Calculated properties

Within PBEsol, In2SiGeO7 (space group Cm) is found to have an average volume per atom of 12 Å^3/atom.
A15 PdV3 (space group Pm-3n, #223) was studied in PBE, where its average volume per atom equals 14 Å^3/atom. Measurements on it find a volume of 14.07 Å³/atom (diffraction).